| formula | symmetry | case | functional | remark | volume [Å3/atom] | expt. |
|---|---|---|---|---|---|---|
| Zn4InMg3Ca2 | C222 | - | DFT (r2SCAN) | - | 22 | - |
| AlAgTi | P6_3/mmc | - | DFT-PBEsol | - | 16 | - |
| W3Nb | Immm | under 8 GPa | DFT-PBEsol | - | 16 | - |
| In3Zr5HfN3 | Cm | - | hybrid DFT (HSE06) | - | 17 | - |
| In4AsPBi2 | I-4 | - | DFT (r2SCAN) | - | 32 | - |
| GaV4Ge | P4/mmm | biaxially strained by -2% in the (001) plane | AM05 | - | 13 | - |
| NbTa3Sb4O4 | P1 | - | optPBE-vdW | - | 18 | - |
| CuTi3Zr3Se2 | P-62m | - | SevenNet-0 (machine-learned potential) | - | 18 | - |
| dimagnesium carbide | Fm-3m | - | hybrid DFT (HSE06) | - | 13 | - |
| W2RuNi | Pmm2 | +2% uniaxial strain along [001] | DFT-PBEsol | - | 14 | - |
| PtPd3 | I4/mmm | - | DFT-PBEsol | - | 15 | - |
| magnesium orthogermanate | Imma | +1% strain applied along the [001] axis | GAM | - | 11 | unstrained Mg2GeO4 (Fd-3m): volume = 10.01 Å³/atom (diffraction) |
| rhombohedral lanthanum ferrite | - | under 7.5 GPa | DFT (r2SCAN) | - | 12 | LaFeO3 (Pnma) at ambient pressure: volume = 12.11 Å³/atom (diffraction) |
| BeHgC4N4S4 | I-4 | - | DFT-PBEsol | doubtful: two programs disagree under PBEsol | 19 | - |
| Al2AuNi | P3m1 | - | optB88-vdW | - | 15 | - |
| ordered GaAs0.5Sb0.5 | P3m1 | under 2 GPa | DFT (r2SCAN) | - | 25 | - |
| Sc5LaO9 | Cm | -0.8% strain applied along the [010] axis | SevenNet-l3i5 (machine-learned potential) | - | 12 | - |
| W5TiSi4 | P4/mmm | - | DFT (r2SCAN) | - | 14 | - |
| Cd2GeSiBi4 | I-4 | under 3 GPa | hybrid DFT (HSE06) | - | 32 | - |
| Pt3Mg5 | Cmmm | - | DFT-PBEsol | - | 16 | - |
| beta-lead dioxide | P4_2/mnm | -1.5% strain applied along the [100] axis | r2SCAN+rVV10 | doubtful: the cells may differ in a second way, such as a distortion that only some of them made, so their differences needn't come from the stated change | 14 | unstrained PbO2 (P42/mnm): volume = 13.88 Å³/atom (diffraction) |
| Zn2Hg2CdO5 | R3m | - | DFT (r2SCAN) | - | 15 | - |
| Be2SSe | P-4m2 | at 3 GPa | DFT (r2SCAN) | - | 15 | - |
| Cd2SSe | I41/amd | at 2 GPa | DFT (r2SCAN) | - | 21 | - |
| Y4NS3 | Cmmm | - | DFT-PBEsol | - | 19 | - |
| InB3P2As2 | Amm2 | - | DFT (LDA) | - | 16 | - |
| ordered Al0.5In0.5O | I4mm | - | DFT-PBEsol | - | 15 | - |
| Si2GeAl | Cm | - | LAK | - | 17 | - |
| Mo3Nb5 | P4/mmm | biaxially strained by +2% in the (100) plane | DFT-PBEsol | - | 17 | - |
| CuBaSeF | P4/nmm | - | SG4 | - | 20 | - |
| ZnBeGeSiAs4 | I-4 | - | SevenNet-0 (machine-learned potential) | - | 21 | - |
| TiHf3Se5Te3 | P3m1 | under 8 GPa | DFT (LDA) | - | 21 | - |